Computed values

At the Stillinger-Weber (force field) level, ordered CdSe0.5Te0.5 (space group R3m, No. 160) shows a volume of 30.7 Å³/atom.
At the PET-OMat-S (machine-learned potential) level, Ge2Sb2Se2Te3 (space group Cm, No. 8) (+1.5% uniaxial strain along [100]) shows an energy relative to the unstrained cell of 0.780 meV/atom and a uniaxial stress, positive in tension of 0.516 GPa.
According to LDA, AlGaAsSb (space group R3m, No. 160) has a bulk modulus of 64 GPa.
At the GGA-PBE level, LiGaO2 (space group P63/mmc) shows a volume of 11.1 Å³/atom. As measured, LiGaO2 (Pna21) has a volume of 10.75 Å³/atom (diffraction).
According to r²SCAN, Ga8AuSb (space group C222, No. 21) has a density of 7.391 g/cm³, a mean distance to the nearest neighbour of 2.629 Å, a lattice constant a of 6.124 Å, a lattice constant b of 11.00 Å, a lattice constant c of 5.847 Å and a mean distance from the Ga site to its 6 nearest neighbours of 2.766 Å.
At the LDA level, CdAlTlTe4 (space group I-4) shows a hole mass (harmonic mean over directions) of 0.182 m_e.
At the GGA-PBEsol level, SrLaGaO4 (space group I4mm) shows a volume of 13.1 Å³/atom.
At the PET-OMat-S (machine-learned potential) level, Mg2Li (space group P6_3/mmc, No. 194) (-2% uniaxial strain along [0001]) shows an energy relative to the unstrained cell of 1.533 meV/atom and a uniaxial stress, positive in tension of -1.147 GPa.
At the GGA-PBEsol level, TiAl2PbO6 (space group P4/mmm, No. 123) (on the lattice of PbAl2HfO6) shows a theoretical smallest direct gap of 0.981 eV.
According to PET-OMAD-S (machine-learned potential), W3Ta2C2N3 (space group P3m1, No. 156) has a volume of 10.4 Å³/atom.
According to GGA-PBEsol, AlGa2InSb4 (space group Pmm2, No. 25) (-0.75% biaxial strain in the (100) plane) has a longest distance from Sb to its first shell of neighbours of 2.784 Å and a strain normal to the (100) plane of 0.500 %.
At the GGA-PBEsol level, Zn2SrGe2 (space group I4/mmm, No. 139) (-1% uniaxial strain along [100]) shows a density of states within about 0.2 eV of the Fermi level of 0.240 states/eV per atom, an energy relative to the unstrained cell of 0.545 meV/atom and a uniaxial stress, positive in tension of -0.911 GPa.